First-principles data

compound & space group & system & theory & remark & result & experimental value \\
\hline
ε-Ag3Sn & Pmmn & (100) surface, 7.3 Å film & PBE+D3(BJ) & - & work function Φ 4.41 eV & - \\
CdZnSeTe & R3m & (11-20) face, 8.6 Å film & HSE06 & - & EA 3.56 eV & - \\
B2 MnZn & - & - & PBE & - & a-axis lattice constant 3.022 angstrom & a = 3.07 Å (diffraction) \\
Ge$_5$Si & Imm2 & (100) face, 8.1 Å film, hydrogen-capped & r²SCAN & - & EA 3.36 eV & - \\
AlBNP & P3m1 & (11-20) face, 6.3 Å film & r²SCAN & - & valence band maximum below the vacuum level 5.43 eV & - \\
cassiterite (SnO$_2$) & - & (001) face, 6.4 Å film & HSE06@PBE & - & valence band maximum below the vacuum level 8.33 eV & SnO2 (P42/mnm): ionisation energy = 8.6 eV \\
TiW2 & P-3m1 & - & PBEsol & - & mean atomic volume 15.6 Å³ per atom & - \\
Rh & - & (110) face, 8.0 Å film & r²SCAN & - & work function Φ 4.40 eV & work function = 4.8 eV ((110) face) \\
GeSiO$_4$ & C2 & (001) face, 6.3 Å film & HSE06@PBE & - & computed E$_g$^dir 4.970 eV & - \\
In$_3$P$_2$As & Imm2 & (010) face, 18.9 Å film & revTPSS & - & valence band maximum below the vacuum level 5.01 eV & - \\
diamond cubic Si & Fd-3m & - & HSE03 & - & computed E$_g$ 1.02 eV & band gap = 1.1 eV (bulk) \\
ScAlN$_2$ & - & slab model of the (11-20) surface, about 9 Å thick ({110} on the underlying cubic axes) & r²SCAN & - & EA 2.56 eV & - \\
CsCoCl$_3$ & P6$_3$/mmc & - & optB88-vdW & doubtful: it includes the strain energy of another functional's geometry & enthalpy of formation -1.44 eV per atom & - \\
In5As2Sb3 & I-4m2 & - & PBE & - & enthalpy of formation -0.15 eV per atom & - \\
ZnSnPAs & Cc & (010) face, 8.2 Å film & PBE & - & EA 4.40 eV & - \\
InGaSe$_2$ & P3m1 & - & LDA & doubtful: the gap is so narrow that the bands may be inverted & m$_e$* 0.06 m₀ & - \\